Simulation summary

According to DFT (r2SCAN), ordered ZnTe0.5S0.5 (space group P-4m2) has a mean atomic volume of 24 A^3/atom. According to DFT (r2SCAN), ordered Cd0.2Zn0.8S(11-20) (space group R3m) (film 3.8 angstroms in thickness) has a calculated min. direct gap of 3.030 eV. Experiment gives Cd0.2Zn0.8S (alloy, F-43m) a band gap of 3.25 eV (film, 190 nm, optical absorption). According to DFT (PBEsol), HfPdSi(001) (space group Pnma) (film 7.5 angstroms in thickness) has a surface energy of 2.6 J/m². At the PW91 level, the neutral V_O defect (site 2 of 8) in ordered Mg0.5Cd0.25Zn0.25O (space group Cm) (32-atom supercell, elemental reference states) (remark: doubtful: it includes the strain energy of another functional's geometry) shows a defect formation enthalpy ΔHf of 4.4 eV. At the r2SCAN+rVV10 level, Ca3MgCl8 (space group C2/m) shows a ΔE_mix vs. P-3m1 MgCl2 and P-3m1 CaCl2 of 15.30 meV/atom. At the DFT (PBE) level, barium tritelluride(100) (space group P-42_1m) (film 7.9 angstroms in thickness) shows an ionization potential of 4.4 eV. According to DFT (PBE), the In_Ga defect (6-fold site) in inverse spinel magnesium gallium oxide (space group Imma) (sublattice concentration 1/8) has a calculated maximum bandgap in the neighbourhood of the Fermi energy of 2.493 eV and a calculated HOMO-LUMO energy gap ΔEHL of 2.493 eV. According to DFT (PBE), the (11-20) surface of Sn3SeTe2 (space group P-3m1) (8.9 Å film) has an E_vac − E_CBM of 3.9 eV. According to DFT (PBE), ordered Hf0.5Zr0.5N(11-20) (space group P-6m2) (film 9.5 angstroms in thickness) has a DOS near EF (about ±0.2 eV) of 0.502 states/eV per atom. According to rVV10, ordered Sn0.5Ge0.5Se (space group Pmn2_1) has a mean atomic volume of 27 A^3/atom. According to PET-MAD-S 1.6 (machine-learned potential), Re2MoO9 (space group P-3m1) has a G_VRH of 118.3 GPa, a Hill-averaged Young's modulus of 303.7 GPa, an elastic stiffness c11 of 385.8 GPa, an elastic stiffness c12 of 127.7 GPa, an elastic stiffness c13 of 188.7 GPa and an elastic stiffness c33 of 325.1 GPa. According to DFT (PBE), PdAu(11-20) (space group R-3m) (film 9.8 angstroms in thickness) (remark: doubtful: it includes the strain energy of another functional's geometry) has a surface energy of 1.2 J/m². According to DFT (PBE), the neutral V_O defect (3-fold site) in ordered K0.5Li0.5TaO3 (space group R3) (30-atom supercell, elemental reference states) (remark: doubtful: it includes the strain energy of another functional's geometry) has a defect formation enthalpy ΔHf of 6.1 eV. According to SevenNet-l3i5 (machine-learned potential), the neutral F_i defect in ordered Ge0.25Si0.75O2 (space group Cmmm) (24-atom supercell, elemental reference states) has a defect formation enthalpy ΔHf of 3.8 eV. According to DFT (PBE), Ca3NAs(001) (space group Pnma) (film 13.3 angstroms in thickness) has an E_vac − E_CBM of 0.3 eV. According to DFT (PBE), A-type scandium sesquioxide(0001) (film 5.5 angstroms in thickness) has a calculated electronic band gap of 4.0 eV. Experimentally, bulk Sc2O3 (Ia-3) has a band gap of 6.0 eV (approximate). According to optB88-vdW, an ultrathin sheet of ordered Hf0.5Zr0.5NI (space group R3m) (1L) (remark: doubtful) has an ionization potential of 5.3 eV. At the DFT (LDA) level, an ultrathin sheet of ordered Sb2Te1.5S1.5 shows an ionization potential of 5.2 eV. At the PET-OMAD-S (machine-learned potential) level, YLuAsBi (space group R3m) shows a G_VRH of 28.18 GPa, a Hill-averaged Young's modulus of 73.25 GPa, an elastic stiffness c11 of 91.40 GPa, an elastic stiffness c12 of 36.57 GPa, an elastic stiffness c13 of 51.24 GPa and an elastic stiffness c33 of 88.62 GPa. According to DFT (PBE), the (001) surface of CuAuSn (space group I4/mmm) (6.4 Å film) has a vacuum work function of 4.3 eV. At the DFT (LDA) level, PtNiGeSi(010) (space group Pmc2_1) (film 18.0 angstroms in thickness) shows a DOS near EF (about ±0.2 eV) of 0.410 states/eV per atom. At the DFT (PBEsol) level, elemental iron(001) (space group Fm-3m) (film 10.2 angstroms in thickness) shows a DOS near EF (about ±0.2 eV) of 1.250 states/eV per atom and a near-EF spin polarization of 3.12 %. According to DFT (PBE), Sc4InAl2N7 (space group R3m) has an a-axis length of 3.144 angstrom and a length of lattice vector c of 53.37 angstrom. According to DFT (PBEsol), a neutral Sn vacancy (next to 5 S and 1 Se) in a sheet of TiSn3S7Se (36-atom cell, from the pure elements) (remark: doubtful: it includes the strain energy of another functional's geometry) has a defect formation enthalpy ΔHf of 3.3 eV.